First-principles data

With PET-OMat-S (machine-learned potential), we obtain for Sr$_{2}$Bi$_{3}$ (Immm, orthorhombic) (remark: without LO-TO splitting) a highest zone-center phonon of 119 cm⁻¹.
Calculations on HfPd (Cmcm, orthorhombic) with WC (remark: without LO-TO splitting) yield a highest zone-center phonon of 180 cm⁻¹.
Calculations on AuSbAs (P3m1, trigonal) with r2SCAN (remark: without LO-TO splitting) yield a highest zone-center phonon of 131 cm⁻¹.
With PET-MAD-S 1.6+D3(BJ) (machine-learned potential), we obtain for HfPb$_{2}$GeO$_{8}$ (Immm, orthorhombic) (remark: without LO-TO splitting) a highest zone-center phonon of 775 cm⁻¹.
Calculations on CrB-type NiB (+4.5% [100]/[010] shear strain) with MACE-MPA-0 (machine-learned potential) (remark: without LO-TO splitting) yield a highest zone-center phonon of 695 cm⁻¹.
Calculations on HfCo$_{2}$Ga (Fm$\bar{3}$m, cubic) with r2SCAN (remark: without LO-TO splitting) yield a highest zone-center phonon of 218 cm⁻¹.
Calculations on HgZn$_{2}$SSe$_{2}$ (Cm, monoclinic) with PBEsol (remark: without LO-TO splitting) yield a highest zone-center phonon of 299 cm⁻¹.
Calculations on delafossite PdCoO2 (R-3m) (-0.8% biaxial strain in the (10-10) plane) with r2SCAN (remark: without LO-TO splitting) yield a highest zone-center phonon of 731 cm⁻¹. In the lab, unstrained PdCoO2 (delafossite, R-3m) shows a highest zone-centre phonon of 730 cm⁻¹ (single crystal).